When CaBa2Na3P2As (Amm2) (lattice parameters set to Na3Ba2CaP2Sb values) is calculated with DFT-PBEsol (remark: without LO-TO splitting), the top optical phonon is 210 cm⁻¹.

When ZnO (I4/m) is calculated with r2SCAN+D3(BJ) (remark: without LO-TO splitting), the top optical phonon is 664 cm⁻¹. Measurements on ZnO (P63mc) find a highest zone-centre phonon of 551.7 cm⁻¹ (single crystal, 10 K, inelastic neutron scattering).

We ran DFT (LDA) on PtSrP (P-6m2) and found that its density of states within about 0.2 eV of the Fermi level is 0.433 states/eV per atom and its mean Fermi velocity is 6.492 10⁵ m/s.

When HgBaF4 (P4/mmm) is calculated with DFT-PBEsol, the lowest optical phonon at the zone centre (negative if imaginary) is -46.29 cm⁻¹, the mean electronic relative permittivity is 3.012, the onset of strong absorption (10 per μm) is 3.799 eV, the reflectance at 589 nm is 8.481 %, the refractive index at 589 nm is 1.822 and the extinction coefficient at 589 nm is 0.000.

We ran DFT-HSE06 on Hf2Ta3Pt (R-3m) and found that its lowest optical phonon at the zone centre (negative if imaginary) is 82.53 cm⁻¹.

When MgCd2HgS4 (Pm) (+2.4% uniaxial strain along [001], other dimensions held) is calculated with DFT-r2SCAN, the mean distance to the nearest neighbour is 2.520 Å, the shortest distance from Mg to its first shell of neighbours is 2.469 Å and the longest distance from Mg to its first shell of neighbours is 2.489 Å.

We ran MS0 on LaPtGe2Si (I4mm) (on the lattice of LaNiGe2Si) and found that its density of states within about 0.2 eV of the Fermi level is 0.252 states/eV per atom.

We ran DFT-PBEsol on IrMoGe (Imma) and found that its energy of formation is -0.11 eV per atom.

When WSnK2O6 (Fm-3m) is calculated with DFT (LDA), the calculated band gap is 3.08 eV.

When AlCu2Ru (Pmmm) is calculated with r2SCAN+SOC, the volume is 12.5 Å³ per atom.

We ran DD-RSH-CAM on KRbSb2S4 (C2) and found that its calculated band gap is 3.06 eV.

We ran DFT-PBEsol on CsClF2 (Pnnm) and found that its elastic Debye temperature is 111.0 K.

We ran DFT-PBEsol on AuSr2As (R-3m) and found that its mean electron mass is 0.20 electron masses.

When Mg2Hg2RhNi (C2) is calculated with HISS, the density of states within about 0.4 eV of the Fermi level is 0.280 states/eV per atom and the energy of mixing from Mg4RhNi and Hg4RhNi in the I422 structure is -73.95 meV/atom.

When Zn2Cd3S4Te (Imm2) is calculated with DFT-PBEsol, the mean electron mass is 0.10 electron masses.

We ran MS2 on CsH2I (Pmmn) (+2.4% (001) biaxial strain) and found that its energy relative to the unstrained cell is 1.561 meV/atom and its mean in-plane stress, positive in tension is 0.331 GPa.